Computed values

## Al-Sc-Pd compound Al2ScPd3 (space group P4/mmm, No. 123)
WC results
density of states within about 0.2 eV of the Fermi energy: 0.477 states/eV per atom

## Ca-Cu-Sn compound CaCu2Sn2 (space group C2/m, No. 12)
r²SCAN+SOC results
density of states within about 0.2 eV of the Fermi energy: 0.341 states/eV per atom

## Hf-Cu-Sn compound HfCuSn (space group P6_3mc, No. 186), under uniaxial strain of +2% in the [1-100] direction
DFT-r2SCAN results
density of states within about 0.2 eV of the Fermi energy: 0.351 states/eV per atom
strain energy per atom: 3.558 meV per atom
σ_uniaxial (tensile > 0): 3.022 GPa

## Ta3NbAsBi3 (space group Cm, No. 8)
optB88-vdW results
density of states within about 0.2 eV of the Fermi energy: 0.349 states/eV per atom

## LaPdGe2Si (space group I4mm, No. 107), ε_biax = -2% in the (100) plane
OFR2 results
density of states within about 0.2 eV of the Fermi energy: 0.276 states/eV per atom
mean in-plane normal stress in the tension-positive convention: -3.297 GPa

## Sr-Mg-Pt-Zn compound SrMg2PtZn (space group I4mm, No. 107)
DFT-PBEsol results
density of states within about 0.2 eV of the Fermi energy: 0.481 states/eV per atom
G_H: 23.21 GPa
Hill Young's modulus E_H: 60.43 GPa
elastic stiffness c11: 73.38 GPa
elastic stiffness c12: 34.13 GPa
elastic stiffness c13: 39.63 GPa

## Ba2Zn2SiPb (space group P-6m2), +2.25% shear strain between [1-100] and [11-20]
r²SCAN+rVV10 results
density of states within about 0.2 eV of the Fermi energy: 0.277 states/eV per atom
strain energy per atom: 1.600 meV per atom
shear component of the stress tensor: 0.719 GPa

## Ta-Ag-Ni-Cu compound TaAgNiCu (space group I-4m2, No. 119)
DFT-PBEsol results
density of states within about 0.2 eV of the Fermi energy: 1.020 states/eV per atom
mean magnitude of the group velocity on the Fermi surface: 1.872 10⁵ m/s
unscreened plasma energy averaged over polarisation directions: 3.050 eV
basal-plane Drude plasma energy ħω_p: 3.245 eV
Drude ħω_p (c-axis component): 2.616 eV
orientationally averaged ρλ figure of merit: 13.98 10⁻¹⁶ Ω m²

## Ti (space group P6/mmm)
DFT-r2SCAN results
density of states within about 0.2 eV of the Fermi energy: 0.841 states/eV per atom
mean magnitude of the group velocity on the Fermi surface: 2.153 10⁵ m/s
unscreened plasma energy averaged over polarisation directions: 2.755 eV
basal-plane Drude plasma energy ħω_p: 2.718 eV
Drude ħω_p (c-axis component): 2.828 eV
orientationally averaged ρλ figure of merit: 19.05 10⁻¹⁶ Ω m²
expt.: Ti (P63/mmc): plasma energy = 2.52 eV (Drude fit by eye to infrared optical constants)

## Pd5SnSe2 (palladium tin selenide) (space group I4/mmm, No. 139), ε_biax = +1.5% in the (001) plane
rev-vdW-DF2 results
density of states within about 0.2 eV of the Fermi energy: 0.474 states/eV per atom

## Co5Al4Ge (space group P4/mmm)
r²SCAN+SOC results
density of states within about 0.2 eV of the Fermi energy: 0.339 states/eV per atom
largest single-site spin moment (m_max): 0.740 μ_B
largest orbital moment magnitude on any atom: 0.016 μ_B

## CoPt3 (space group Pm-3m)
DFT-r2SCAN results
remark: doubtful
density of states within about 0.2 eV of the Fermi energy: 0.798 states/eV per atom
mean magnitude of the group velocity on the Fermi surface: 4.164 10⁵ m/s
degree of spin polarisation around E_F: -12.87 %

## Ti-Al compound TiAl (space group Pmma, No. 51)
DFT-r2SCAN results
density of states within about 0.2 eV of the Fermi energy: 0.915 states/eV per atom
mean magnitude of the group velocity on the Fermi surface: 2.359 10⁵ m/s
G_H: 70.89 GPa
Hill Young's modulus E_H: 178.1 GPa
Poisson's ratio from the Hill-averaged bulk and shear moduli: 0.256
longitudinal acoustic velocity (polycrystalline average): 7.464 km s⁻¹
expt.: TiAl (P4/mmm): shear modulus = 58.5 GPa (single crystal, relaxed, resolved on {111}<11-2> slip system, from measured elastic constants), Young's modulus = 176 GPa; TiAl (γ, P4/mmm): Poisson's ratio = 0.238

## V2RhC (vanadium rhodium carbide) (space group R-3m, No. 166)
mBEEF results
density of states within about 0.2 eV of the Fermi energy: 0.752 states/eV per atom
mean magnitude of the group velocity on the Fermi surface: 3.436 10⁵ m/s

## Zn-Cu compound Zn2Cu (space group P4/nmm, No. 129), keeping the Ag2Cu lattice
DFT-r2SCAN results
density of states within about 0.2 eV of the Fermi energy: 0.289 states/eV per atom

## Fe7Ga (space group I4/mmm), -1.5% biaxial strain in the (110) plane
PBEsol+SOC results
density of states within about 0.2 eV of the Fermi energy: 0.770 states/eV per atom
largest single-site spin moment (m_max): 2.393 μ_B
largest orbital moment magnitude on any atom: 0.057 μ_B